Simulation summary

SevenNet-l3i5 (machine-learned potential) gives ordered Ge₀.₁₂₅Si₀.₈₇₅ (Pmm2) an elastic Debye temperature of 499.7 K.
DFT (PBEsol) predicts that ordered Ta₁.₅Nb₁.₅CN₂ (Cm) (+2% isotropic strain within the (001) plane) has a volume of 11 Å³/atom.
DFT-LDA predicts that Zn2HfSiO6 (R3) has a calculated smallest direct gap of 3.625 eV.
revTPSS predicts that Ti3VO8 (Immm) has a net magnetic moment of 0.1 μB/atom.
PET-OMat-S (machine-learned potential) gives TaW₂Mo (F-43m) a formation energy of -0.1 eV/atom.
PET-MAD-S 1.6+D3(BJ) (machine-learned potential) gives a two-dimensional crystal of aluminum chloride (AlCl₃) (under an in-plane biaxial strain of +1%) a lowest optical phonon at the zone centre (negative if imaginary) of 114.5 cm⁻¹.
DFT (PBE) gives EuTe (Fm-3m) (+1% uniaxial strain along [111]) a mean Fermi velocity of 1.647 10⁵ m/s and a largest spin moment on one atom of 6.795 μB. When unstrained EuTe (NaCl type, Fm-3m) is measured, the ordered moment is 6.94 μB (for Eu, extrapolated to 0 K).
DFT-LDA predicts that Sb₂WO₆ (Aea2) has a longest distance from W to its first shell of neighbours of 2.051 Å.
DFT (r2SCAN) gives ordered Sc₀.₂₅Ga₀.₅Al₀.₂₅N (P3m1) (remark: doubtful: it includes the strain energy of another functional's geometry) a formation energy of -1.1 eV/atom.
LAK predicts that zinc metastannate (ZnSnO₃) (C2/m) has a calculated smallest direct gap of 1.672 eV. As measured, ZnSnO3 (R-3) has a band gap of 3.7 eV (powder, optical absorption).
PBE+rVV10L gives InGa₃Al₂P₂As₄ (P1) (remark: doubtful: it includes the strain energy of another functional's geometry) an energy relative to the P1 order with 50% unlike pairs of 1.417 meV/atom.
PET-OMat-S (machine-learned potential) gives WCrO₆ (P4/mmm) (remark: without LO-TO splitting) a highest zone-center phonon frequency of 692 cm-1.
HSE06@PBE gives a two-dimensional crystal of GST124 (GeSb₂Te₄) (under an in-plane biaxial strain of +1.5%) (remark: doubtful) an ionization energy of 5.3 eV.
DFT (PBEsol) gives ordered Zn₀.₅Hg₀.₅Se₀.₅Te₀.₅ (Pmm2) (+3% isotropic strain within the (001) plane) a volume of 29 Å³/atom.
PET-OMat-S (machine-learned potential) predicts that ordered Ta₀.₅Nb₀.₅As₀.₅P₀.₅ (Imm2) (+0.8% uniaxial strain parallel to [010]) has an energy relative to the unstrained cell of 0.627 meV/atom and a uniaxial stress, positive in tension of 1.483 GPa.
rev-vdW-DF2 gives ScB₂P₃ (Cmcm) a formation energy of -0.2 eV/atom.
DFT (PBEsol) gives ordered Mg₀.₁₂₅Cd₀.₃₇₅Zn₀.₅O (P3m1) (+1% isotropic strain within the (0001) plane) a strain normal to the (0001) plane of -1.071 %.
PET-OMat-S (machine-learned potential) predicts that K₂NaWF₆ (Fm-3m) has a lowest optical phonon at the zone centre (negative if imaginary) of -79.99 cm⁻¹.
r²SCAN+rVV10 gives HfSiCSn (R3m) a formation energy of 0.2 eV/atom.
DFT (PBEsol) predicts that rutile hafnium oxide (+1% uniaxial strain parallel to [110]) has an energy relative to the unstrained cell of 1.542 meV/atom and a uniaxial stress, positive in tension of 3.882 GPa.
DFT (PBEsol) predicts that Fe₃Sn (Fm-3m) (remark: doubtful: it includes the strain energy of another functional's geometry) has a formation energy of 0.1 eV/atom.
PET-OMAD-S (machine-learned potential) gives Pb3SiS8 (R-3m) a bulk modulus of 33 GPa.
DFT (PBEsol) gives SnSi₂O₆ (C2) (-1.5% isotropic strain within the (001) plane) (remark: doubtful) a hole mass (harmonic mean over directions) of 3.158 m_e.
DFT-LDA gives hexagonal close-packed magnesium a volume of 22 Å³/atom. Measurements on Mg (P63/mmc) find a volume of 23.24 Å³/atom (diffraction).